{"formula": "KScS₂ (112̄0)", "sg": "R3̄m", "case": "9.5 Å thick film", "xc": "TASK", "computed direct gap Eg,dir [eV]": 2.575}
{"formula": "Sr₃In₂P₄ (0 0 1)", "sg": "Pnnm", "case": "6.4 Å thick film", "xc": "HSE06", "computed direct gap Eg,dir [eV]": 0.612}
{"formula": "InSbSTe2", "sg": "Pm", "case": "sheet, 1 layer", "xc": "HSEsol", "computed direct gap Eg,dir [eV]": 1.306}
{"formula": "Hf2TiS2Se4", "sg": "C2/m", "case": "sheet, 1 layer", "xc": "HSE06+D3", "computed direct gap Eg,dir [eV]": 1.002}
{"formula": "AlN", "sg": "P42/mnm", "case": "(110) surface, 16.8 Å film", "experimental value": "AlN (F-43m): smallest direct gap 5.93 eV (film, spectroscopic ellipsometry)", "xc": "r2SCAN", "computed direct gap Eg,dir [eV]": 3.002}
{"formula": "Ga₃AlP₃As (0 1 0)", "sg": "Pmm2", "case": "9.7 Å thick film", "xc": "HSE06", "computed direct gap Eg,dir [eV]": 2.089}
{"formula": "Ti2Pt3S5Se5", "sg": "Cm", "xc": "HISS", "computed direct gap Eg,dir [eV]": 1.160}
{"formula": "BeHg₃Te₄ (1 0 0)", "sg": "I4̄2m", "case": "15.7 Å thick film", "xc": "PBEsol", "remark": "doubtful: the cells may differ in a second way, such as a distortion that only some of them made, so their differences needn't come from the stated change", "computed direct gap Eg,dir [eV]": 0.819}